Compound  Symmetry  Case  experimental value  Method  Remark  Result
Ga4PNSb2  Amm2  -  -  DFT-HSE06  -  theoretical band gap 0.00 eV
AuBaGe3  I4mm  -  -  DFT-r2SCAN  -  volume 22.7 Å³/atom
Mg5S3Se2  Cm  -  -  DFT-PBEsol  doubtful  hole mass (harmonic mean over directions) 0.963 m_e
In2S2Se  Imm2  -  -  HLE16  -  mean electron effective mass 0.34 m_e
VInSe2  P-6m2  -  -  WC  -  theoretical band gap 0.00 eV
LiAuCa  Imm2  -  -  DFT-r2SCAN  -  lowest optical phonon at the zone centre (negative if imaginary) 52.71 cm⁻¹
Ga6As5Sb  P-4m2  -  -  GW (G₀W₀@HSE06)  -  theoretical band gap 1.37 eV
HfTi4C4  I4/m  -  -  GFN1-xTB (tight binding)  -  elastic constant C44 99.36 GPa; Poisson's ratio (Hill average) 0.290; longitudinal speed of sound in a polycrystal 6.928 km/s; transverse speed of sound in a polycrystal 3.765 km/s; elastic Debye temperature 555.9 K
W2Ru6AlGa3  I4mm  -  -  PET-MAD-S 1.6 (machine-learned potential)  -  elastic Debye temperature 380.1 K
HgMn2MgTe4  Pm  -  -  PET-OMat-S (machine-learned potential)  not the ground state  shear modulus (Hill average) 11.82 GPa; Young's modulus (Hill average) 31.95 GPa; Poisson's ratio (Hill average) 0.351; longitudinal speed of sound in a polycrystal 3.151 km/s; transverse speed of sound in a polycrystal 1.508 km/s; elastic Debye temperature 156.2 K
SnZnRb2Te4  I-42m  in the unit cell of Rb2ZnGeTe4  -  DFT-PBEsol  without LO-TO splitting  highest zone-center phonon frequency 199 cm-1
Cs3FrBr4  Cmmm  -  -  DFT-r2SCAN  without LO-TO splitting  highest zone-center phonon frequency 84 cm-1
In4N3As  Pm  in the unit cell of In4N3P  -  DFT-PBEsol  without LO-TO splitting  highest zone-center phonon frequency 547 cm-1
FeB  P-6m2  (11-20) biaxial strain, ε = +0.75%  unstrained FeB (Pnma): volume 8.23 Å³/atom (300 K, diffraction)  DFT-r2SCAN  -  volume 8.1 Å³/atom
SnGe4SSe4  R3m  -1% uniaxial strain along [0001]  -  DFT-HSE06  -  volume 23.6 Å³/atom
Mg2CdTeO6  R3  -  -  DD-PBE0  -  theoretical band gap 4.72 eV
VZnGe  P4/nmm  -  -  DFT-HSE06  -  formation energy -0.20 eV/atom
ZnCd4Te5  R3m  -  -  AM05  -  hole mass (harmonic mean over directions) 0.170 m_e
Ag2HgGeSe2Te2  Fmm2  -  -  DFT-HSE06  doubtful  hole mass (harmonic mean over directions) 0.161 m_e
Ti3Te5Se  P31m  -  -  HSE06+D3(BJ)  -  bulk modulus 43 GPa
Ti2La2O7  C2/m  -  -  DFT-PBEsol  -  formation energy -3.38 eV/atom
Sr2Ca2SbBiO  I4mm  +2% uniaxial strain along [001], other dimensions held  -  DFT-r2SCAN  doubtful  static dielectric constant 20.6
Ga5N2As3  R3m  -  -  PBEsol+D3  -  volume 18.0 Å³/atom
RuMo2V3  P4/mmm  -  -  PET-OMAD-S (machine-learned potential)  without LO-TO splitting  highest zone-center phonon frequency 313 cm-1
MoWNb4  P-3m1  -  -  MACE-MPA-0 (machine-learned potential)  -  bulk modulus 223 GPa
RuPtP  F-43m  -  -  DFT (LDA)  -  density of states within about 0.2 eV of the Fermi level 0.331 states/eV per atom; mean Fermi velocity 8.713 10⁵ m/s; shear modulus (Hill average) 101.0 GPa; Young's modulus (Hill average) 270.0 GPa; elastic constant C11 544.8 GPa; elastic constant C12 139.9 GPa
AlGa4N2As3  R3m  -  -  PET-OMat-S (machine-learned potential)  -  bulk modulus 79 GPa
MgNaSbO4  I-4  at 20 gigapascals  -  PET-OMat-S (machine-learned potential)  -  volume 11.5 Å³/atom
Ir2VTaO8  Immm  -  -  AM05  -  net magnetic moment 0.08 μB/atom
Rb4HCl3  Pm-3m  -  -  DFT-PBEsol  -  longitudinal speed of sound in a polycrystal 3.128 km/s; transverse speed of sound in a polycrystal 1.745 km/s; elastic Debye temperature 179.0 K
rhombohedral WS2  -  at 0.5 gigapascals  WS2 (3R, R3m) at ambient pressure: smallest direct gap 2.06 eV (77 K, A exciton transition energy, exciton binding not added)  HSE06+D3(BJ)  -  theoretical smallest direct gap 2.539 eV
Al3InP2As2  R3m  at 4 gigapascals  -  DFT-r2SCAN  -  lattice constant a 3.957 Å; lattice constant c 38.78 Å; density 3.862 g/cm³; mean distance to the nearest neighbour 2.379 Å; shortest distance from In to its first shell of neighbours 2.472 Å; longest distance from In to its first shell of neighbours 2.588 Å